1. LiZn2GaS4 (I-42m), Cd substituting for Zn, 1 in 8: PET-MAD-S 1.6 (machine-learned potential) energy of substitution 0.5 eV
2. AuPd₇ (Fm-3m), cobalt replacing palladium (next to 2 Au and 10 Pd), 14.3% Co: GGA-PBEsol D(E) averaged from about 0.4 eV below to about 0.4 eV above EF 1.384 states/eV per atom, maximum atom-resolved spin moment 2.172 μ_B
3. CoFe₄Mn₂ (R3m), (11-20)-oriented surface, 6.1 Å film: PET-OMat-S (machine-learned potential) E_surf 2.6 J/m^2
4. ZrTi4 (I4/m), (100) surface, 13.1 Å film: GGA-PBEsol electron work function 3.6 eV
5. caesium lead iodide (CsPbI₃) (Cmcm): GGA-PBEsol formation energy -1.2 eV atom⁻¹ [experimental value: CsPbI3 (Pnma): formation enthalpy = -538.9 kJ/mol (solution calorimetry in DMSO)]
6. C15 Co₂Nb, hafnium replacing cobalt, 1 in 16: vdW-DF3-opt1 D(E) averaged from about 0.4 eV below to about 0.4 eV above EF 1.464 states/eV per atom
7. ordered Cd₀.₂Hg₀.₈Se₀.₆Te₀.₄ (Imm2), (100)-oriented surface, 6.7 Å film: GGA-PBEsol theoretical direct band gap 0.559 eV
8. InGaAl4Sb6 (Cm): HSE cell volume per atom 30 A^3/atom
9. BaScSi (P4/nmm), (100)-oriented surface, 7.2 Å film: MGGAC D(E) averaged from about 0.2 eV below to about 0.2 eV above EF 1.052 states/eV per atom
10. Rh2Pd (P-3m1), Au substituting for Pd, 1 in 9: HSE D(E) averaged from about 0.4 eV below to about 0.4 eV above EF 1.044 states/eV per atom
11. B₆C (R-3m): HSE (remark: doubtful: the average over energy may be far from the value at the Fermi level itself, and can even change the other way) D(E) averaged from about 0.4 eV below to about 0.4 eV above EF 0.060 states/eV per atom
12. NbNi₈Rh₄W₃ (I4/mmm): r²SCAN mass per unit volume 12.53 g cm⁻³, mean NN distance 2.582 Å, lattice parameter a 7.369 Å, cell parameter along the c axis 7.448 Å, average distance from W to its 12 nearest neighbors 2.607 Å, average distance from Nb to its 12 nearest neighbors 2.638 Å
13. CuK₂N₆O₁₂Pb (Fmmm), neutral missing potassium atom, 44-atom cell, from the pure elements: GGA-PBEsol formation energy 3.1 eV
14. monoclinic aluminum orthoniobate (C2/m), manganese replacing aluminum, 1 in 6: HSE theoretical widest gap in the density of states around EF 3.365 eV, theoretical occupied-unoccupied gap 3.365 eV, total spin moment per cell 4 μ_B, maximum atom-resolved spin moment 3.454 μ_B
15. ordered Sr₃As₀.₅P₀.₅Sb (Pmm2): HSE average electron effective mass 0.48 m0
16. BaSO4 (Pnma): r2SCAN+D3(BJ)-ATM formation energy -2.5 eV atom⁻¹ [experimental value: formation enthalpy = -1473.2 kJ/mol, or -2.5448 eV/atom (298 K)]
17. La₄Se₅Sr (I4/mmm): GGA-PBEsol D(E) averaged from about 0.2 eV below to about 0.2 eV above EF 0.523 states/eV per atom, VRH shear modulus G 35.19 GPa, Young's modulus E in the Hill approximation 90.44 GPa, single-crystal elastic constant C11 118.8 GPa, single-crystal elastic constant C12 78.20 GPa, single-crystal elastic constant C13 17.14 GPa
18. GaLa₂Pt (P2₁/m), (010)-oriented surface, 8.6 Å film: r²SCAN electron work function 3.1 eV
19. strontium disilicide (SrSi₂) (R-3m), neutral missing silicon atom (site 1 of 2), 24-atom cell: GGA-PBEsol D(E) averaged from about 0.4 eV below to about 0.4 eV above EF 0.280 states/eV per atom
20. Fe₂Ge (I4/mmm), (110)-oriented surface, 10.8 Å film: PBEsol+DMFT largest screened d-shell local moment in the paramagnetic phase 2.047 μ_B, largest instantaneous d-electron local moment 2.485 μ_B
21. ordered Cd₀.₆Zn₀.₄S₀.₆Se₀.₄ (Imm2), (100)-oriented surface, 6.0 Å film: DFT-LDA IP 5.7 eV
22. Ga₂Sc₃Zn₇ (C2/m), germanium replacing gallium, 1 in 6: r²SCAN lattice parameter a 9.082 Å, unit cell dimension b 5.244 Å, cell parameter along the c axis 8.822 Å, ⟨dNN⟩ (dopant site, 6-fold coordination) 2.599 Å, relative change in volume per atom 0.374 %
23. Al₂BaPt (Cmcm), neutral aluminum-on-platinum antisite, 32-atom cell, from the pure elements: GGA-PBEsol formation energy 2.3 eV
24. MgLaPd (P-62m), (10-10) surface, 19.8 Å film: mBEEF (remark: doubtful: it includes the strain energy of another functional's geometry) E_surf 1.0 J/m^2